First-principles data

Ag2In3Sn (#42) by PET-OMat-S (machine-learned potential) => shear modulus (Hill average) 15.69 GPa, Young's modulus (Hill average) 42.93 GPa, highest zone-centre vibration of the computed cell 148.2 cm⁻¹, energy of mixing from AgIn2 and AgSn2 in the I4/mcm structure -17.04 meV/atom, Poisson's ratio (Hill average) 0.368, longitudinal speed of sound in a polycrystal 3.073 km/s
Ag8TeF6 (#148) by SevenNet-0 (machine-learned potential) (remark: without LO-TO splitting) => highest zone-center phonon 297 cm-1
Ga4PAs2Sb (#82) by HSE06 hybrid DFT => calculated smallest direct gap 1.222 eV
Pd2AgZn (#225), pressure: 4 GPa by BEEF-vdW => density of states within about 0.2 eV of the Fermi level 0.209 states/eV per atom, mean Fermi velocity 8.806 10⁵ m/s
InAl5PAs5 (#25), pressure: 8 GPa by HSE06 hybrid DFT => calculated band gap 1.81 eV
Cu2GaBS4 (#121) by DFT (PBEsol) => elastic constant C13 85.39 GPa, elastic constant C33 145.5 GPa, elastic constant C44 62.16 GPa, Poisson's ratio (Hill average) 0.307, longitudinal speed of sound in a polycrystal 6.197 km/s, transverse speed of sound in a polycrystal 3.268 km/s
PtSeTe (#164), uniaxial strain ∥ [1-100]: -0.75% by r2SCAN+D3(BJ) => mean transverse strain 0.327 %
Cs3TeH (#221) by DFT (PBEsol) => formation energy -0.70 eV/atom
Y4AgGa (#123) by rSCAN (remark: doubtful: it includes the strain energy of another functional's geometry) => formation energy -0.32 eV/atom
Ta2WIr (Fm-3m) by AM05 => formation energy -0.29 eV/atom
zinc-blende beryllium monosulfide, ε_biax = +1% in the (110) plane by PET-OMat-S (machine-learned potential) => mean lattice thermal conductivity at 300 K 146.5 W/(m K), mean lattice thermal conductivity at 300 K with a single isotope of each element 156.8 W/(m K)
Pb3BeN2O (#123) by MACE-MPA-0 (machine-learned potential) (remark: without LO-TO splitting) => highest zone-center phonon 1205 cm-1
zinc-blende boron monophosphide (#216), ε_biax = -2.4% in the (111) plane by HSE06 hybrid DFT => calculated smallest direct gap 3.950 eV [measured: BP (F-43m): smallest direct gap = 4.25 eV (film, photo- and electroreflectance)]
ZrRu2Ge (#225) by DFT (PBEsol) (remark: without LO-TO splitting) => highest zone-center phonon 225 cm-1
Cd2ZnSeTe2 (#119) by DFT (PBEsol) => volume 30.1 Å³/atom
Y4RuZn3 (#123) by r2SCAN-L => formation energy -0.39 eV/atom